β′-RuTa, (110)-plane biaxial strain: +2%
functional: PBEsol
cell volume per atom: 16 Å3/atom
lab value: unstrained RuTa (P4/mmm): volume 15.37 Å³/atom (diffraction)

As (space group Pm-3m)
functional: RPBE
cell volume per atom: 21 Å3/atom
lab value: As (R-3m): volume 21.53 Å³/atom (diffraction)

B2 AlNi, (111)-plane biaxial strain: +4.5%
functional: PET-MAD-S 1.6 (machine-learned potential)
cell volume per atom: 13 Å3/atom
lab value: unstrained AlNi (Pm-3m): volume 11.96 Å³/atom (diffraction)

ordered Mg₀.₆Zn₀.₄S (space group I4/mmm)
functional: r2SCAN
cell volume per atom: 17 Å3/atom

zinc-blende Si₀.₅Ge₀.₅ (space group F4̄3m)
functional: MS2
cell volume per atom: 21 Å3/atom

Mo₂N₃Nb (space group P6̄m2), (101̄0)-plane biaxial strain: +1%
functional: r2SCAN
cell volume per atom: 10 Å3/atom

312 MAX phase C₂SnTi₃
functional: PBEsol
cell volume per atom: 13 Å3/atom

InN₆Sc₂Y₃ (space group P3m1)
functional: PBEsol
cell volume per atom: 13 Å3/atom

PbBeS2 (space group R-3m)
functional: AM05
cell volume per atom: 18 Å3/atom

B82 InNi₂
functional: PBEsol
cell volume per atom: 13 Å3/atom
lab value: volume 13.56 Å³/atom (diffraction)

LaO₈Ta₂Y (space group P2), (010)-plane biaxial strain: +2%
functional: PBEsol
cell volume per atom: 13 Å3/atom

SeSnTeZn (space group R3m)
functional: SevenNet-0 (machine-learned potential)
cell volume per atom: 28 Å3/atom

CdCr₂Se₄ spinel, -2% uniaxial deformation along [111]
functional: CHGNet 0.3.0 (machine-learned potential)
cell volume per atom: 23 Å3/atom
lab value: unstrained CdCr2Se4 (Fd-3m): volume 22.12 Å³/atom (diffraction)

Au₄In₂Rb (space group I4/mcm)
functional: PBE
cell volume per atom: 25 Å3/atom
lab value: volume 23.06 Å³/atom (293 K, diffraction)

hexagonal close-packed Ir, external pressure of 15 GPa
functional: MEAM (force field)
cell volume per atom: 14 Å3/atom
lab value: Ir (Fm-3m) at ambient pressure: volume 14.15 Å³/atom (diffraction)

TaMo (space group Pm-3m)
functional: revPBE
cell volume per atom: 17 Å3/atom